Simulation summary

powellite (CaMoO<sub>4</sub>)
functional: DFT-r2SCAN
volume per atom: 13.0 A^3/atom
observed: volume 12.99 Å³/atom (298 K, diffraction)